Simulation summary

Calculations on Cd4MnS5 (R3m) (-3% biaxial strain in the (0001) plane) with LDA+U yield a magnetization M of 0.50 μ_B/atom.

Calculations on LiCuV2O6 (C2/c) with r²SCAN yield a magnetization M of 0.00 μ_B/atom.

Calculations on Ga3B2P5 (R3m) with PET-OMAD-S (machine-learned potential) yield a Debye temperature (elastic) of 510.1 K.

With EAM (force field), we obtain for MoSi2-type TaNi₂ (at 10 GPa) (remark: doubtful: it relaxed to a cell whose proportions differ from the given one's by over 8%) a cell volume per atom of 11.8 Å³/atom. In experiments on TaNi2 (I4/mmm) at ambient pressure, the volume is 13.11 Å³/atom (diffraction).

Calculations on HgZn₂PSb (P4mm) with PBE yield a mean density of states in a window of roughly ±0.2 eV centred on E_F of 0.365 states/eV per atom.

With SCAN, we obtain for an atomically thin sheet of Mo₂S₃Se (-1.5% uniaxial strain along a shortest lattice vector) (remark: doubtful) an E_vac − E_CBM of 4.05 eV.

Calculations on TaOS (Pmn2₁) with PBE yield a mean density of states in a window of roughly ±0.2 eV centred on E_F of 0.512 states/eV per atom.

With optB88-vdW, we obtain for SrIrCd₄ (Pmma) (+3% biaxial strain in the (001) plane, other dimensions held) a mean density of states in a window of roughly ±0.4 eV centred on E_F of 0.455 states/eV per atom.